First-principles data

HSE06 run on Mn2FeGa in F-43m (remark: doubtful) finished: volume = 15.4 Å³ per atom
HSE12s run on B20 cobalt monosilicide in #198 finished: computed band gap = 0.00 eV
r2SCAN+D3(BJ) run on Mo3SSe4Te in #8, under biaxial strain of -3.6% in the (100) plane finished: computed band gap = 0.92 eV
PBEsol run on TiV2Si2 in P4/mbm finished: bulk modulus = 186 GPa
OFR2 run on Ta5Pd2 in I4/mmm finished: volume = 16.8 Å³ per atom
PET-OMAD-S (machine-learned potential) run on TiSi4TaC6 in #156 finished: lowest optical phonon at the zone centre (negative if imaginary) = 55.95 cm⁻¹
r2SCAN run on CuCNSe in #186 (remark: doubtful) finished: mean electron effective mass = 0.54 electron masses
r2SCAN run on NbTi2RuN4 in P3m1 finished: density of states within about 0.2 eV of the Fermi level = 0.536 states/eV per atom
PBEsol run on TiV in Cmmm, on the lattice of TiNb finished: density of states within about 0.2 eV of the Fermi level = 2.232 states/eV per atom, mean Fermi velocity = 2.723 10⁵ m/s, spin polarisation near the Fermi level = -8.03 %, largest spin moment on one atom = 0.919 μB
MS-B86bl run on AgCaSr2 in #99 (remark: doubtful) finished: mean Fermi velocity = 3.295 10⁵ m/s
PBEsol run on ZrC in P6/mmm finished: resistivity times mean free path, ρλ (along c) = 13.67 10⁻¹⁶ Ω m²
SevenNet-l3i5 (machine-learned potential) run on PdAu6 in #123 finished: elastic constant C44 = 36.82 GPa, Poisson's ratio (Hill average) = 0.409, longitudinal speed of sound in a polycrystal = 3.153 km/s, transverse speed of sound in a polycrystal = 1.239 km/s, elastic Debye temperature = 156.1 K
r2SCAN run on tetragonal silicon disulfide in #122, under uniaxial strain of +2.25% in the [110] direction, other dimensions fixed finished: mean distance to the nearest neighbour = 2.139 Å, shortest distance from Si to its first shell of neighbours = 2.139 Å, longest distance from Si to its first shell of neighbours = 2.140 Å
PBEsol run on RhRbTe2 in #166 (remark: doubtful: two programs disagree under PBEsol) finished: mean electron effective mass = 0.18 electron masses
r2SCAN run on PtNb4 in #12 finished: lattice constant a = 13.41 Å, lattice constant b = 4.655 Å, lattice constant c = 2.780 Å, density = 10.92 g/cm³, mean distance to the nearest neighbour = 2.748 Å, β of the conventional cell = 96.83 °
PET-OMat-S (machine-learned potential) run on Pd2Te2SeS in #6 finished: lowest optical phonon at the zone centre (negative if imaginary) = 65.09 cm⁻¹
vdW-DF2 run on La3NiO in #221 finished: density of states within about 0.2 eV of the Fermi level = 1.442 states/eV per atom
r2SCAN+D3(BJ) run on rubidium hydrosulfide in #63, under biaxial strain of +1% in the (001) plane finished: lowest optical phonon at the zone centre (negative if imaginary) = 50.69 cm⁻¹, mean electronic relative permittivity = 2.732, long-wavelength refractive index (mean over directions) = 1.653
LDA run on FeMg3O4 in #221 (remark: not the ground state) finished: net magnetic moment = 0.00 μB per atom
PBEsol run on MoV2 in #69 (remark: without LO-TO splitting) finished: highest zone-center phonon frequency = 266 cm⁻¹
r2SCAN run on CaO2 in Cmcm finished: volume = 14.1 Å³ per atom
rMS-RPBEl run on L12 Rh3Ti finished: volume = 14.0 Å³ per atom [experiment: volume = 13.96 Å³/atom (diffraction)]
PBEsol run on Ni2Pt3Ru in #156, in the RuCo3Ni2 lattice finished: lowest optical phonon at the zone centre (negative if imaginary) = 62.53 cm⁻¹
HSE06+D3(BJ) run on MoTaS3Te in #156, under biaxial strain of -2% in the (0001) plane finished: computed band gap = 0.00 eV